With PBE+D3(BJ), we obtain for CaF2-type AuIn2 a V/N of 23.6 Å3/atom. As measured, it has a volume of 22.91 Å³/atom (diffraction).
Calculations on GaSe (gallium monoselenide) (space group #194) with r2SCAN+rVV10 (remark: doubtful: it includes the strain energy of another functional's geometry) yield an energy per atom referenced to the R3m structure of 286.1 meV atom⁻¹.